{"compound": "SO2", "space_group": "P2_12_12_1", "method": "rVV10", "lowest optical phonon at the zone centre (negative if imaginary) [cm⁻¹]": 58.70}
{"compound": "AlGa2InAs4", "space_group": "P-42m", "method": "TASK", "theoretical band gap [eV]": 1.6}
{"compound": "MoWO6", "space_group": "R3m", "system": "at 2 GPa", "method": "DFT (PBEsol)", "lowest optical phonon at the zone centre (negative if imaginary) [cm⁻¹]": -60.32}
{"compound": "Pt4Pd3Si", "space_group": "I4/mmm", "method": "hybrid DFT (HSE06)", "lowest optical phonon at the zone centre (negative if imaginary) [cm⁻¹]": 70.68}
{"compound": "Zn3Hf", "space_group": "P6_3/mmc", "method": "vdW-DF-cx", "density of states within about 0.2 eV of the Fermi level [states/eV per atom]": 0.411}
{"compound": "NbIrSn", "space_group": "F-43m", "method": "DFT (PBEsol)", "Poisson's ratio (Hill average)": 0.325, "longitudinal speed of sound in a polycrystal [km/s]": 5.046, "transverse speed of sound in a polycrystal [km/s]": 2.571, "elastic Debye temperature [K]": 318.4}
{"compound": "Ir5Sr", "space_group": "P6/mmm", "method": "DFT (LDA)", "lowest optical phonon at the zone centre (negative if imaginary) [cm⁻¹]": 26.34}
{"compound": "CdLi2SiSe4", "space_group": "I-4", "system": "-0.8% axial strain in the [100] direction", "method": "PET-OMat-S (machine-learned potential)", "energy relative to the unstrained cell [meV/atom]": 0.157, "uniaxial stress, positive in tension [GPa]": -0.247}
{"compound": "D019 Co3W", "system": "-3% axial strain in the [0001] direction", "method": "PET-OMat-S (machine-learned potential)", "volume [Å³ per atom]": 11, "lab value": "unstrained Co3W (P63/mmc): volume 11.69 Å³/atom (diffraction)"}
{"compound": "CdMg3Ba2Sb4", "space_group": "C222", "method": "DFT (LDA)", "remark": "doubtful: the gap is so narrow that the bands may be crossed or inverted", "theoretical band gap [eV]": 0.1}
{"compound": "hexagonal close-packed Zn", "system": "initial structure: hcp", "method": "r2SCAN+D3(BJ)", "resistivity times mean free path, ρλ (in the basal plane) [10⁻¹⁶ Ω m²]": 10.69, "resistivity times mean free path, ρλ (along c) [10⁻¹⁶ Ω m²]": 7.547}
{"compound": "CuAu-I ordered InGaAs2", "space_group": "P-4m2", "method": "DFT (PBEsol)", "remark": "without LO-TO splitting", "highest zone-center phonon [cm⁻¹]": 240}